First-principles data

| crystal | symmetry | system | measured | method | remark | result |
|---|---|---|---|---|---|---|
| CdCl2-type cobalt chloride | - | - | - | r2SCAN+rVV10 | - | shear modulus (Hill average) 14.52 GPa; Young's modulus (Hill average) 37.21 GPa; elastic constant C11 82.49 GPa; elastic constant C12 30.24 GPa; elastic constant C13 10.15 GPa; elastic constant C33 29.61 GPa |
| CuBiSbCl | R3m | P = 1 GPa | - | HSE | - | calculated smallest direct gap 1.429 eV |
| SnSi3O8 | C2/m | +1% uniaxial strain along [010] | - | HSE06@PBE | - | calculated smallest direct gap 4.918 eV |
| Pd₃Ni₅Si₈ | Cm | - | - | PET-OMat-S (machine-learned potential) | without LO-TO splitting | highest zone-center phonon 411 cm⁻¹ |
| Ti₂CoNiSi₂ | P2₁/m | - | - | r²SCAN | - | volume 12.9 Å³ per atom |
| Zr3NbO8 | Pmmm | - | - | GGA-PBE | - | calculated band gap 0.00 eV |
| Ru2GeSi | P21 | at 1.5 GPa | RuSi0.5Ge0.5 (alloy, P213) at ambient pressure: band gap = 0.2 eV (electrical transport) | PBE0@PBE | doubtful: the k-points may have missed a band edge, or a crossing of bands | calculated band gap 0.91 eV |
| delta2-molybdenum mononitride | - | - | MoN (P63mc): volume = 10.01 Å³/atom (diffraction) | PW91 | - | volume 10.1 Å³ per atom |
| Mg2CdZn5O8 | R3m | +1.5% biaxial strain in the (0001) plane | - | GGA-PBEsol | - | calculated smallest direct gap 0.319 eV |
| ordered Si₂.₅Ge₀.₅C₂ | I4̄m2 | - | - | GGA-PBEsol | - | density of states within about 0.2 eV of the Fermi level 0.130 states/eV per atom |
| AuCu₅Sn₄Bi₂ | Cm | - | - | PET-OMAD-S (machine-learned potential) | - | volume 19.8 Å³ per atom |
| Fe₅Mo₃ | Im3̄m | under biaxial strain of +2.4% in the (111) plane | - | GGA-PBE | - | density of states within about 0.2 eV of the Fermi level 1.097 states/eV per atom; spin polarisation near the Fermi level 43.27 %; largest spin moment on one atom 2.537 μB; energy relative to the unstrained cell 15.86 meV/atom; mean in-plane stress, positive in tension 7.916 GPa |